Calculated properties

compound  symmetry  measured  method  longitudinal velocity of sound [km/s]  shear wave velocity [km/s]  Debye temp. [K]
tetragonal LaAuSb2  P4/nmm  -  AM05  3.51  1.87  210
Li  Im-3m  longitudinal speed of sound = 5.48 km/s (polycrystal, 295 K, ultrasonic pulse-echo), transverse speed of sound = 2820 m/s (β (bcc, A2)), Debye temperature = 344 K (low-temperature value)  vdW-DF-cx  5.87  2.86  308